Relaxed structures from a DFT study of Gd on Pb's site in PbZrO3 (Pbam)

They can include metastable forms and reference structures, such as a clean host or a free molecule. Learned potentials proposed many of the starting structures, and made any amorphous part.

A periodic cell (1 Gd, 48 O, 15 Pb and 16 Zr atoms, charge -1), relaxed in DD-RSH-CAM:
80
Lattice="-5.9157 0 8.2202 5.9157 0 8.2202 0 11.8259 0" pbc="T T T"
Zr 1.387 4.443 2.031
Zr -1.401 7.29 2.04
O -0.228 8.999 2.016
O 0.227 2.768 2.122
O -0.002 5.87 2.073
O -0.02 11.814 2.381
Pb -1.101 10.256 3.796
Gd 0.991 1.649 4.069
O -1.369 1.724 4.093
O 1.714 3.958 4.089
O -1.697 7.533 4.08
O 1.437 10.023 4.054
Pb -1.834 4.384 4.343
Pb 1.61 7.689 4.366
O 0.068 0.051 5.704
O -2.926 5.82 5.904
O 2.881 0.043 5.969
O -0.068 5.8 5.972
O 2.931 5.897 6.03
O 0.062 8.726 6.008
Zr -1.534 1.394 6.14
Zr 4.344 1.365 6.098
O 0.237 2.754 6.135
Zr 1.423 4.469 6.117
O 2.776 8.729 6.129
Zr -4.36 10.377 6.141
Zr 1.452 10.432 6.148
O -2.985 0.015 6.234
O -2.716 3.076 6.226
Zr -1.428 7.38 6.171
O 3.159 3.015 6.292
O -3.136 8.722 6.318
Pb -4.797 1.517 7.885
Pb 4.074 4.073 8.113
O -1.252 1.484 8.203
O 4.68 1.574 8.205
Pb -1.847 4.246 8.228
O 1.613 4.319 8.179
O -4.189 4.426 8.218
O -1.745 7.156 8.203
O 4.197 7.556 8.21
Pb 1.794 7.798 8.182
Pb 4.823 10.066 8.186
O 1.595 10.19 8.186
Pb 1.093 1.774 8.313
Pb -4.1 7.713 8.268
O -4.644 10.306 8.269
Pb -1.5 10.477 8.605
O 3.084 3.026 10.078
O -3.083 8.775 10.063
O 0.024 0.015 10.243
O 0.203 2.808 10.23
O -2.667 3.118 10.169
Zr 1.445 4.527 10.246
Zr 1.538 10.438 10.241
Zr -1.674 1.307 10.296
Zr 4.365 1.468 10.26
O -0.027 5.885 10.349
Zr -1.469 7.31 10.254
O 2.723 8.713 10.294
O -0.217 9.009 10.267
Zr -4.197 10.585 10.316
O 2.913 5.937 10.406
O 3.023 11.783 10.367
O -2.915 5.809 10.5
O -3.392 0.515 11.022
Pb -1.834 4.321 12.065
Pb 1.117 1.763 12.171
Pb 1.872 7.54 12.163
O -1.207 1.667 12.319
O 1.628 4.148 12.31
O -1.562 7.643 12.328
Pb -1.115 9.963 12.314
O 1.309 10.162 12.342
Zr 1.395 4.522 14.38
O -0.021 5.896 14.385
Zr -1.451 7.291 14.361
O 0.051 0.038 14.498
O 0.242 2.812 14.457
O -0.204 9.014 14.458

A periodic cell (1 Gd, 48 O, 15 Pb and 16 Zr atoms, net moment 1 μB), relaxed in DD-RSH-CAM:
80
Lattice="-5.9157 0 8.2202 5.9157 0 8.2202 0 11.8259 0" pbc="T T T"
O -0.171 8.977 1.89
O 0.304 2.717 1.997
Zr 1.434 4.449 2.069
Zr -1.392 7.314 2.051
O -0.011 5.854 2.188
O -0.028 11.822 2.464
Pb -1.05 10.24 4.046
Gd 1.076 1.514 4.09
O -1.301 1.823 4.096
O 1.704 3.878 4.1
Pb 1.846 7.546 4.078
O -1.693 7.628 4.093
O 1.388 10.027 4.071
Pb -1.858 4.34 4.159
O -0.002 0.011 5.664
O 2.753 0.209 5.862
O -3.014 5.936 5.86
O 2.898 5.927 5.858
O -0.071 5.802 6.008
O -2.981 0.028 6.093
Zr -1.542 1.419 6.132
Zr 4.351 1.409 6.138
Zr 1.421 4.457 6.127
O -0.047 8.877 6.12
O 0.31 2.703 6.209
Zr -1.364 7.369 6.163
Zr -4.362 10.401 6.15
Zr 1.494 10.394 6.163
O -2.697 3.118 6.279
O 3.22 3.119 6.329
O -3.125 8.763 6.37
O 2.831 8.831 6.376
O -1.192 1.356 8.201
O 4.709 1.377 8.222
Pb 1.142 1.64 8.223
Pb -4.791 1.659 8.171
Pb -1.81 4.283 8.208
Pb 4.079 4.251 8.187
O -4.179 4.499 8.226
O 1.714 4.493 8.191
O -1.746 7.152 8.214
O 4.162 7.213 8.217
Pb -4.075 7.588 8.187
Pb 1.848 7.636 8.206
Pb 4.83 10.123 8.215
O -4.684 10.561 8.248
O 1.233 10.571 8.203
Pb -1.348 10.287 8.488
O -2.668 3.147 10.089
O 3.179 3.1 10.112
O -3.13 8.769 10.067
O 2.771 8.774 10.064
O -0.212 8.992 10.131
O 0.231 2.778 10.173
Zr -1.598 1.408 10.284
Zr 4.358 1.434 10.284
Zr 1.417 4.483 10.261
Zr -1.415 7.327 10.274
Zr 1.548 10.399 10.254
Zr -4.294 10.497 10.297
O 2.928 0.032 10.386
O -0.037 5.87 10.375
O 2.908 5.939 10.53
O -2.993 5.909 10.607
O -0.074 11.791 10.553
O -3.305 0.417 10.838
Pb 1.084 1.652 12.256
O -1.282 1.814 12.33
O 1.632 4.114 12.321
Pb -1.829 4.344 12.303
Pb 1.899 7.407 12.333
O -1.662 7.69 12.331
O 1.303 10.076 12.334
Pb -1.057 10.266 12.327
O -0.101 11.735 14.154
O -0.051 5.859 14.281
Zr 1.405 4.488 14.376
Zr -1.422 7.333 14.368
O 0.24 2.787 14.516
O -0.137 8.922 14.615

A periodic cell (48 O, 16 Pb and 16 Zr atoms), relaxed in DD-RSH-CAM:
80
Lattice="-5.9157 0 8.2202 5.9157 0 8.2202 0 11.8259 0" pbc="T T T"
O 0.005 0.002 1.756
Zr 1.395 4.49 2.034
Zr -1.397 7.335 2.033
O 0.204 2.842 2.12
O 0.008 5.918 2.082
O -0.192 8.977 2.141
O -1.238 1.477 4.113
Pb 1.133 1.847 4.116
O 1.669 4.179 4.101
O -1.67 7.644 4.107
Pb -1.126 9.982 4.107
O 1.261 10.344 4.114
Pb 1.858 7.475 4.207
Pb -1.822 4.386 4.302
O -2.941 5.878 5.839
O 2.937 5.946 5.849
Zr 4.356 1.451 6.136
O 0.193 2.855 6.08
O -0.028 5.889 6.054
O -0.185 8.969 6.086
Zr -4.347 10.388 6.141
O -2.982 0.024 6.245
Zr -1.516 1.395 6.158
O -2.706 3.111 6.176
O 3.155 3.079 6.23
Zr 1.427 4.489 6.183
Zr -1.421 7.351 6.191
O -3.163 8.737 6.219
O 2.725 8.729 6.191
Zr 1.532 10.43 6.157
O 3.008 11.791 6.247
O 0.008 -0.001 6.459
Pb -4.833 1.493 8.129
Pb 4.827 10.348 8.102
O 4.626 1.741 8.216
O -1.31 1.762 8.228
Pb -1.807 4.101 8.215
O -4.162 4.414 8.22
O 1.706 4.46 8.222
O -1.716 7.365 8.223
O 4.173 7.409 8.221
Pb 1.815 7.734 8.211
O -4.614 10.071 8.218
O 1.314 10.071 8.227
Pb 1.104 1.534 8.343
Pb 4.097 4.079 8.255
Pb -4.109 7.743 8.257
Pb -1.085 10.318 8.341
O 0.005 11.824 9.923
O 2.935 0.033 10.203
O 3.15 3.073 10.185
O -3.166 8.735 10.211
O -2.919 11.792 10.201
Zr -1.558 1.425 10.304
Zr 4.393 1.427 10.296
O 0.245 2.797 10.301
O -2.72 3.098 10.278
Zr 1.447 4.51 10.272
Zr -1.426 7.333 10.262
O 2.735 8.736 10.263
O -0.231 9.026 10.297
Zr -4.393 10.414 10.291
Zr 1.572 10.405 10.302
O -0.008 5.907 10.385
O -2.933 5.891 10.593
O 2.932 5.943 10.581
Pb -1.879 4.443 12.215
O -1.204 1.472 12.332
Pb 1.174 1.826 12.322
O 1.639 4.158 12.343
Pb 1.892 7.395 12.255
O -1.647 7.669 12.34
Pb -1.157 10.006 12.335
O 1.219 10.351 12.331
O 0.003 5.917 14.342
O 0.248 2.794 14.382
Zr 1.4 4.499 14.409
Zr -1.412 7.326 14.411
O -0.242 9.031 14.371
O 0.003 11.823 14.743
